HgAuCs (space group P4/nmm) | DFT-r2SCAN | energy of formation: -0.30 eV/atom
Sn₂Li₇ (space group Imma) | DFT-r2SCAN | density: 2.90 g/cm³ | energy above competing phases: 57 meV/atom | cohesive energy: 2.31 eV/atom | states at Fermi level: 0.26 per eV per atom; vs measured: Sn2Li7 (orthorhombic, Cmmm): density = 2.99 g/cm³ (directly measured density)
Tc₆Li₈O₂₅ (space group P1), start: r²SCAN | G₀W₀@r2SCAN | least direct gap by G0W0 from r2SCAN: 3.90 eV | excess of the least direct gap over the band gap by G0W0 from r2SCAN: 0.00 eV
Li2VF6 (space group P42/mnm), metal: Li | r2SCAN+U | reduction limit against Li: 3.68 V | capacity for Li of the first step of reduction: 150 mAh/g | oxidation limit against Li: 4.76 V | capacity for Li of the first step of oxidation: 150 mAh/g
Ba2Cu2NiS4 (space group Fddd) | r2SCAN+rVV10 (remark: the magnetic order is undecided) | net moment: 0.13 μB/atom
MnLaCaH₆ (space group F-43m) | DFT-PBE | density: 4.24 g/cm³ | energy above competing phases: -48 meV/atom | cohesive energy: 3.15 eV/atom
rutile CrO₂ (space group P4₂/mnm) | r2SCAN+U | bulk modulus: 244 GPa; vs measured: bulk modulus = 235 GPa (powder, high-pressure X-ray diffraction)
IrMn₂Ge (space group I4/mmm) | DFT-r2SCAN | energy of formation: -0.29 eV/atom
K2FeVF6 (space group I4/mmm) | r2SCAN+U | theoretical least direct gap: 2.49 eV
Fe2Sc3Ga3S12 (space group P63) | DFT-r2SCAN | density: 3.23 g/cm³ | energy above competing phases: 69 meV/atom | cohesive energy: 4.46 eV/atom
Bi₂CdCa (space group I4/mmm) | DFT-r2SCAN | density: 8.02 g/cm³ | energy above competing phases: 22 meV/atom | cohesive energy: 2.43 eV/atom | states at Fermi level: 0.22 per eV per atom
Mo₂CsBr₆Cl (space group I4₁/amd) | r2SCAN+U+rVV10 | theoretical least direct gap: 2.50 eV
Li₈NaNSe₃ (space group Pm-3m) | DFT-r2SCAN | energy of formation: -1.10 eV/atom
LiFeO₄ (space group P4₂/n) | DFT-HSE06 | volume: 13.6 Å³/atom
Ni₄Li₇Si₄ (space group P-43m), no spin | DFT-r2SCAN | energy of formation: -0.30 eV/atom
NiLiSi₂ (space group Cmcm) | DFT-PBE | energy of formation: -0.41 eV/atom